Simulation summary

Task: estimate the DFT (PBEsol) result for IrPt2PdSi4 (space group Pm).
Answer: minimum distance from Pd to its nearest neighbors 2.396 Å and longest Pd bond length in the first coordination shell 2.913 Å

Task: estimate the PET-OMat-S (machine-learned potential) result for tetragonal PbBiSbTe4 (space group #119) (at a pressure of 4 GPa).
Answer: average volume per atom 33.3 Å3/atom

Q: What does GLLB-SC give for trigonal SnPtS4 (space group #164)?
A: The average electron effective mass is 0.44 m_0.

Task: estimate the DFT (PBEsol) result for orthorhombic In3Ga2AlSb6 (space group #21).
Answer: ΔEf -0.09 eV/atom

Q: What does revPBE+D3(BJ) give for Si2N2O (space group Cmc21) (+1% biaxial strain in the (001) plane)?
A: The average volume per atom is 11.8 Å3/atom.
Measurements on unstrained Si2N2O (Cmc21) find a volume of 11.82 Å³/atom (diffraction).

Task: estimate the DFT (PBE) result for cubic Ba2BiTaO6.
Answer: average electron effective mass 0.68 m_0

Q: What does PBE+U give for LiNbO3-type MgTiO3 (space group R3c)?
A: The orientationally averaged effective hole mass (harmonic average) is 1.931 m_0.

Task: estimate the DFT (PBEsol) result for Zr2TiN3 (space group P21/m).
Answer: average volume per atom 11.0 Å3/atom

Q: What does PET-MAD-S 1.6 (machine-learned potential) give for rhombohedral Al7CCl12 (space group #148) (remark: without LO-TO splitting)?
A: The highest optical phonon frequency at Γ is 536 1/cm.

Q: What does DFT (PBE) give for MgPb2S2Se (space group Imm2) (+1.5% biaxial strain in the (100) plane, other dimensions held)?
A: The average electron effective mass is 0.24 m_0.

Task: estimate the r2SCAN meta-GGA result for PbFCl-type ZrOS ((001) biaxial strain, ε = +1.5%).
Answer: average electron effective mass 0.45 m_0

Q: What does DFT (PBE) give for trigonal WAlN2 (space group #156) ((0001) biaxial strain, ε = -1.5%)?
A: The relative change in the (0001) interplanar spacing is 0.821 %.

Q: What does DFT (PBE) give for trigonal GaAlNAs (space group #156) (shear strain of +4.5% between the [0001] and [1-100] directions)?
A: The DOS within ~0.2 eV of EF is 0.143 states/eV per atom, the E_strained − E_unstrained is 4.392 meV per atom, the shear stress is 1.800 GPa and the average Fermi velocity is 4.032 10⁵ m/s.

Task: estimate the rSCAN result for an atomically thin sheet of InS (ε_biax = -0.5% in plane).
Answer: orientationally averaged effective hole mass (harmonic average) 0.554 m_0

Q: What does rev-vdW-DF2 give for trigonal Lu2Ge2O5 (space group #164)?
A: The average volume per atom is 14.1 Å3/atom.

Q: What does PET-OMAD-S (machine-learned potential) give for rhombohedral HfSi5C6 (space group #146)?
A: The polycrystalline shear modulus in the Voigt-Reuss-Hill approximation is 122.0 GPa, the E_Hill is 302.7 GPa, the elastic modulus C11 is 371.8 GPa, the elastic modulus C12 is 147.7 GPa, the elastic modulus C13 is 92.89 GPa and the elastic modulus C33 is 346.1 GPa.